- griceite (LiF): GGA-PBE volume 8 Å³ per atom [measured: volume 8.17 Å³/atom (diffraction)]
- Al3In3WO12 (R3): GGA-PBE volume 11 Å³ per atom
- ScInAlN3 (P3m1): PET-OMAD-S (machine-learned potential) volume 11 Å³ per atom
- Sr3HfNb2O9 (Cmmm): MACE-MPA-0 (machine-learned potential) volume 14 Å³ per atom
- KBiO3 (R-3c): PET-OMat-S (machine-learned potential) volume 16 Å³ per atom
- akimotoite (MgSiO3) (R-3): GGA-PBE volume 9 Å³ per atom [measured: volume 8.75 Å³/atom (diffraction)]
- anti-Ruddlesden–Popper Ca4As2O (I4/mmm): r2SCAN+rVV10 volume 22 Å³ per atom
- rock salt SrSe: GGA-PBEsol volume 30 Å³ per atom [measured: volume 30.23 Å³/atom (diffraction)]
- ordered Sn0.5Si0.5O2 (C2): SevenNet-0 (machine-learned potential) volume 18 Å³ per atom
- TlInIBr (P4mm): DFT-LDA volume 31 Å³ per atom
- SnSb2Se2Te2 (R3m): PET-OMat-S+D3(BJ) (machine-learned potential) volume 29 Å³ per atom
- cubic perovskite BaSnO3: GGA-PBEsol volume 14 Å³ per atom [measured: volume 13.87 Å³/atom (diffraction)]
- Sn2GeSi3N8 (Pm): DFT-LDA volume 12 Å³ per atom
- TaMo (Cmmm): GGA-PBEsol volume 16 Å³ per atom
- HfSiO4 (Cmmm): GGA-PBE volume 10 Å³ per atom [measured: HfSiO4 (I41/amd): volume 10.73 Å³/atom (diffraction)]
- InGaAsN (Pmm2): SevenNet-0 (machine-learned potential) volume 20 Å³ per atom
- NaNbO3 (R3c): WC volume 12 Å³ per atom [measured: volume 11.93 Å³/atom (84 K, diffraction)]
- Si3C5 (P-43m): optB88-vdW volume 9 Å³ per atom
- In2GaAl2P5 (Cm): PET-OMAD-S (machine-learned potential) volume 22 Å³ per atom
- GeSiO4 (P21): MACE-MPA-0 (machine-learned potential) volume 16 Å³ per atom
- B2 GdAg: PET-OMat-S (machine-learned potential) volume 25 Å³ per atom [measured: volume 24.37 Å³/atom (diffraction)]
- LaSbTe (P4/nmm): GGA-PBEsol volume 30 Å³ per atom
- Ta2WPtSi2Ge2 (Pm): GGA-PBE volume 16 Å³ per atom
- In2AlAs2Sb (P3m1): GGA-PBEsol volume 28 Å³ per atom
- TaP (I41md): DFT-LDA volume 15 Å³ per atom
- MgCuAl2 (Cmcm): PET-MAD-S 1.6 (machine-learned potential) volume 16 Å³ per atom [measured: volume 16.55 Å³/atom (diffraction)]
- Nb2WTa2 (Fmm2): GGA-PBE volume 18 Å³ per atom
- B1 ScN: GGA-PBE volume 12 Å³ per atom [measured: volume 10.94 Å³/atom (diffraction)]
- Mg2CdZn3S3Se3 (P31m): PBE+D3(BJ)+U volume 23 Å³ per atom
- K4SnI6 (Pbam): PET-OMat-S+D3(BJ) (machine-learned potential) volume 40 Å³ per atom
- ordered Zn0.75Cd0.25O (Pm-3m): SevenNet-l3i5 (machine-learned potential) volume 11 Å³ per atom
- WAlBi (I4mm): GGA-PBE volume 19 Å³ per atom